r2SCAN meta-GGA predicts that the (01-15) facet of rhombohedral Sc5SbTe4 (R-3m) has a surface energy of 0.76 J/m2. r2SCAN meta-GGA predicts that Nd2RhGe3 (Pmm2) has a formation energy of -0.88 eV/atom. derived from HSE06, and from the study of self-trapping (r2SCAN, with the carrier's self-interaction removed), with any spin-orbit correction predicts that tetragonal Y2Ba3O6 (I4/mmm) has a calculated band gap, with any spin-orbit shift, less the depth of the self-trapped hole's level of 2.61 eV. r2SCAN+rVV10 predicts that rhombohedral Sb3AsTe3 (R3m) has a bulk modulus of 39 GPa. r2SCAN meta-GGA predicts that the (111) facet of orthorhombic CeCa2O4 (Pbam) has a surface energy of 0.97 J/m2. r2SCAN meta-GGA gives orthorhombic Ga2InN3 (Cmc2_1) a density of 6.50 g/cm³, an energy above competing phases of 12 meV/atom and a cohesive energy of 4.20 eV/atom. HSE06 hybrid DFT gives tetragonal Rb2N3Br (P4/mbm) a calculated band gap of 5.22 eV. DFT (PBEsol) gives the (312) facet of tetragonal Ni2B (I4/mcm) (nonmagnetic calculation) a surface energy of 2.69 J/m2. the RPA on formation and cohesion (on r2SCAN's orbitals) predicts that hexagonal Bi2In2Sr (P6_3/mmc) (remark: from fcc In) has a formation energy by the RPA of -0.43 eV per atom. r2SCAN+rVV10 gives monoclinic Mo2NbO8 (C2/m) (remark: the magnetic order is undecided) a largest atomic moment of 0.12 μB, a magnetisation of 0.03 T and a size of the spin polarisation at Fermi level of 20 %. HSE06 hybrid DFT gives BeCdSi2P4 (I-4) a calculated least direct gap of 2.07 eV and a calculated band gap with spin-orbit coupling of 2.03 eV. optB86b-vdW gives Ba3Sc2O6 (I4/mmm) a formation energy of -3.28 eV/atom. r2SCAN+rVV10 predicts that orthorhombic Ga2SrSe4 (Cccm) has a shear modulus of 22 GPa and a Young's modulus of 56 GPa. r2SCAN meta-GGA predicts that the (010) facet of orthorhombic GaNi2S3 (Pnma) has a surface energy of 0.54 J/m2. r2SCAN+U, with HSE06's ε∞ gives spinel Ni2GeO4 a static dielectric constant of 8.6. DD-r2SCANH with spin-orbit coupling gives BiGaO3 (Pcca) an excess of the least direct gap over the band gap by DD-r2SCANH of 0.05 eV. r2SCAN meta-GGA gives the (001) facet of orthorhombic Ga20InLa11O48 (F222) (remark: may be polar) a surface energy of 1.53 J/m2. r2SCAN meta-GGA predicts that rhombohedral Rh3NiB3 (R-3) has a formation energy of -0.34 eV/atom. r2SCAN meta-GGA gives the (203) surface of TiVAl2 (P4/mmm) a surface energy of 1.87 J/m2. As measured, CeO2 (Fm-3m) has a smallest direct gap of 3.27 eV (cubic fluorite, powder, UV-vis absorption). HSE06 hybrid DFT gives fluorite CeO2 a calculated least direct gap of 3.67 eV. r2SCAN+rVV10 predicts that the (101) facet of monoclinic BiSn3In (P2_1/m) (remark: perhaps lowered by a distortion) has a surface energy of 0.50 J/m2. HSE06 hybrid DFT predicts that orthorhombic Ca2Cl3F (Ibam) has a calculated least direct gap of 6.23 eV. r2SCAN meta-GGA predicts that an interstitial He atom in hexagonal Hf2BBi (P6_3/mmc) has a binding energy of one added He atom of -2.64 eV, a volume that one added He atom takes up of 10.1 Å³ and a change of the cell's net moment with one He atom added of 0.00 μB. r2SCAN meta-GGA predicts that ZrNiAl (P-62m) has a root-mean-square Fermi velocity of 3.92 10⁵ m/s, a plasma frequency along a of 1.13 eV, a plasma frequency along b of 1.13 eV and a plasma frequency along c of 4.66 eV.